RuSn2 (I4/mcm); r2SCAN; imaginary part of the interband dielectric function averaged over 800–2500 nm 27.8; average 700–1350 nm optical absorption per particle volume for a small spherical nanoparticle in water 6.0 μm² per μm³; average 400–700 nm optical absorption per particle volume for a small spherical nanoparticle in water 14.4 μm² per μm³
Mg2InPN4 (Pmn21, no. 31), (120) facet; r2SCAN; surface energy σ 1.61 J m⁻²
H-type La2Si2O7 (P-1); r2SCAN; E_f -3.49 eV/atom
DyAsTe (Pnma, no. 62), (101) facet; r2SCAN+rVV10 (remark: 4f levels left out); VBM depth below vacuum 4.31 eV
Ag2SiSeS2 (Cmc21, no. 36), (310) facet; r2SCAN+rVV10 (remark: perhaps lowered by a distortion); surface energy σ 0.43 J m⁻²
PbBi2S4 (Pnma, no. 62); r2SCAN; volume per atom 26.1 Å³/atom [measured: volume = 25.03 Å³/atom (diffraction)]
LiSb2Te4 (R-3m, no. 166); anisotropic Eliashberg theory in PBEsol, with spin-orbit coupling; Tc (anisotropic Eliashberg + SOC) 0.4 K
HoFe4Ge2 (P42/mnm, no. 136); r2SCAN+DMFT at 600 K with a fixed double counting; relative resistivity variation (assumed scattering rate 1/τ → 0.1/τ) 6 %; electronic thermal conductivity κe in the paramagnetic state at 600 K from DMFT 8.7 W/mK
β-silicon nitride; G0W0@r2SCAN; offset of the lowest direct bandgap above the fundamental bandgap in one-shot GW before excitonic corrections 0.23 eV
Sr2CaSn2N2 (P21/m, no. 11); r2SCAN; ρ_calc 4.74 g/cm^3; formation energy ΔEcp relative to the most competing phases 65 meV atom⁻¹; cohesive energy per atom 3.81 eV/atom; DOS at the Fermi level 0.18 per eV per atom
Ti5Ge3 (P63/mcm, no. 193); r2SCAN; ρ_calc 5.92 g/cm^3; formation energy ΔEcp relative to the most competing phases -44 meV atom⁻¹; cohesive energy per atom 5.12 eV/atom; DOS at the Fermi level 0.55 per eV per atom
MgHfO3 (magnesium hafnate) (R-3, no. 148); HSE06; computed direct band gap 6.78 eV